Simulation summary

crystal & space group & system & theory & result & lab value \\
\hline
Fe$_3$Si & #225 & -0.8% strain applied along the [001] axis & LDA (VWN) & net magnetic moment 1.21 μB per atom & unstrained Fe3Si (Fm-3m): net moment = 1.2 μB/atom (roughly) \\
Cu$_2$ZnCl$_4$ & #111 & keeping the Cu$_2$ZnBr$_4$ lattice & OFR2 & calculated band gap 1.15 eV & - \\